Calculations on a neutral Br vacancy in rock-salt AgBr (Fm-3m) (32-atom cell) with DFT (LDA) yield a calculated largest spacing between adjacent energy levels near the Fermi level of 1.125 eV and a calculated E_LUMO − E_HOMO of 0.000 eV. Measurements on undoped AgBr (Fm-3m) find a band gap of 2.68 eV.

With DFT-PBEsol, we obtain for hexagonal ZrMoN2 (P-6m2) a density of states N(E) averaged over approximately E_F ± 0.2 eV of 0.529 states/eV per atom and a mean magnitude of the group velocity on the Fermi surface of 2.598 10⁵ m/s.

Calculations on TiNbC2 (R-3m) with DFT (LDA) yield a density of states N(E) averaged over approximately E_F ± 0.2 eV of 0.317 states/eV per atom and a mean magnitude of the group velocity on the Fermi surface of 6.069 10⁵ m/s.

Calculations on monoclinic ordered CoCuIn1.5Al1.5 (Pm) with DFT-PBE yield a mean atomic volume of 16.5 Å³ per atom.

Calculations on platinum substituting for cobalt in tetragonal NbCoSn (I-4m2) (-1.5% (001) epitaxial strain, dopant fraction 1/8) with SevenNet-l3i5+D3(BJ) (machine-learned potential) yield a substitution energy of -0.40 eV.

With HSEsol, we obtain for the (11-20) surface of PbCdSeTe (R3m) (8.5 Å film) a calculated lowest direct bandgap of 1.898 eV.

With DFT (LDA), we obtain for cubic Y3BiSe4 (Pm-3m) a calculated band gap of 0.00 eV.

Calculations on Zn4Se2STe (Pmm2) with Stillinger-Weber (force field) yield a θ_D^el of 305.1 K.

With DFT-PBE, we obtain for Ti2CSn MAX phase an a-axis lattice constant of 3.174 Å and a length of lattice vector c of 13.80 Å. Experimentally, it has a = 3.163, c = 13.675 Å.

With DFT-r2SCAN, we obtain for a neutral magnesium vacancy defect in rhombohedral Li4CaMgSi2 (R3m) (cell size N_atoms = 32) a density of states N(E) averaged over approximately E_F ± 0.4 eV of 0.245 states/eV per atom.

Calculations on orthorhombic NiPdSi2(100) surface (Pmn2_1) (t_film = 5.1 Å) with AM05 yield a calculated band gap of 0.00 eV.

With SevenNet-l3i5+D3(BJ) (machine-learned potential), we obtain for a neutral sulfur vacancy defect (next to 1 Bi and 1 Sb) in monoclinic BiSbS3 (C2) (supercell size: 30 atoms, reference: pure elements) a defect formation enthalpy ΔH_f of 1.24 eV.